First-principles data

According to r2SCAN+U, rhombohedral bismuth copper iron oxide Bi2CuFeO6 in R3 has a calculated minimum direct band gap of 0.80 eV and a calculated energy gap including spin-orbit interaction of 0.50 eV.
At the HSE06+D3 level, monoclinic tin diselenide (SnSe2) in P2_1/c shows a calculated minimum direct band gap of 2.10 eV, a density of 5.16 g/cm³ and an energy relative to competing phases of 109 meV atom⁻¹. Experimentally, SnSe2 (CdI2 type (C6), P-3m1) has a smallest direct gap of 1.62 eV (direct transition, optical absorption). Experimentally, SnSe2 (trigonal, P-3m1) has a density of 6.01 g/cm³.
According to r2SCAN, orthorhombic HfCrAl intermetallic in Amm2 has a total magnetic moment per atom of 0.39 μ_B/atom.
According to r2SCAN+rVV10, for the best-conducting or the mean polarisation, tetragonal strontium niobium oxide Sr2NbO4 in I4/mmm has a lowest plasmon energy (best-conducting or mean polarization) of 1.73 eV.
According to r2SCAN, with independent particles, orthorhombic niobium gallium carbide Nb4GaC2 in Cmcm has a k_film(365 nm) of 2.59 and a film RI at 365 nm of 3.10.
According to r2SCAN, the (103) surface of Hf8Ni4N in Imma (no spin) has an E_surf of 2.29 J/m².
At the r2SCAN level, orthorhombic yttrium telluride Y3Te2 in Pnma shows a mean atomic volume of 28.7 A^3/atom.
At the r2SCAN+U level, tetragonal magnesium iron vanadium oxide Mg30FeVO32 in P4/mmm shows a G of 130 GPa and an elastic modulus of 310 GPa.
According to r2SCAN, rhombohedral barium cyanamide has a mean atomic volume of 20.0 A^3/atom.
At the strained cells' stresses (r2SCAN) level, Ca2P2Se6 in P21/c shows a longitudinal (P-wave) modulus fed into AMSET of 57 GPa.
According to HSE06+D3, rhombohedral potassium zinc phosphide K4ZnP2 in R-3m has a mean atomic volume of 32.1 A^3/atom. Experimentally, it has a volume of 34.53 Å³/atom (diffraction).
At the r2SCAN level, tetragonal iron gallium silicide Fe3GaSi2 in P4/mmm shows a density of 7.65 g/cm³, a cohesive energy Ec of 4.51 eV/atom and a total DOS at the Fermi energy of 0.386 per eV per atom.